[r²SCAN+SOC] LuCuAs2(100) surface (space group P4/nmm, No. 129), 9.5 Å film: work function = 4.5 eV
[r²SCAN] Y2RhGa3(10-10) surface (space group P63/mmc, No. 194), 9.4 Å film: work function = 3.1 eV
[r²SCAN] Sr5AgO6(010) surface (space group C2/m, No. 12), 5.3 Å film: work function = 2.0 eV
[HSE] Mg5Pd6Sn(001) surface (space group P2/m, No. 10), 13.2 Å film: work function = 4.1 eV
[MS0] BaPt4Si4 (space group I4/m), (001) surface, 4.6 Å film: work function = 4.9 eV
[GGA-PBEsol] Pt2Cu, thin (0001)-oriented layer, about 13 Å thick, with Pd for the outermost Pt: work function = 5.4 eV
[LDA] Sc4Ag2ZnGa(11-20) surface (space group R-3m, No. 166), 11.8 Å film: work function = 4.0 eV
[HSE] CaZnGe(10-10) surface (space group P-62m, No. 189), 11.9 Å film: work function = 2.7 eV
[HSE] CoNiSn4(11-20) surface (space group R-3m, No. 166), 6.5 Å film: work function = 4.5 eV
[GAM] BaPtSi3(100) surface (space group I4mm, No. 107), 11.0 Å film: work function = 3.4 eV
[r²SCAN] SrPtAs (space group P-6m2), (11-20) surface, 8.5 Å film: work function = 3.6 eV
[HSE] VMo2(001) surface (space group I4/mmm, No. 139), 13.8 Å film: work function = 3.9 eV
[HSEsol] RuCo3(10-10) surface (space group P-3m1, No. 164), 4.4 Å film: work function = 4.7 eV
[HSE] CaY3 (space group P63/mmc), (0001) surface, 11.4 Å film: work function = 3.1 eV
[HSE12] Ag5Al3, (100) film, about 9 Å thick ({103} on the underlying tetragonal axes), with Au for the outermost Ag: work function = 4.5 eV
[optB86b-vdW] D024 TiPt3(0001) surface (space group P63/mmc, No. 194), 15.7 Å film: work function = 5.4 eV [measured: TiPt3 (Pm-3m): work function = 5.02 eV (single crystal, (111) face, ultraviolet photoelectron spectroscopy)]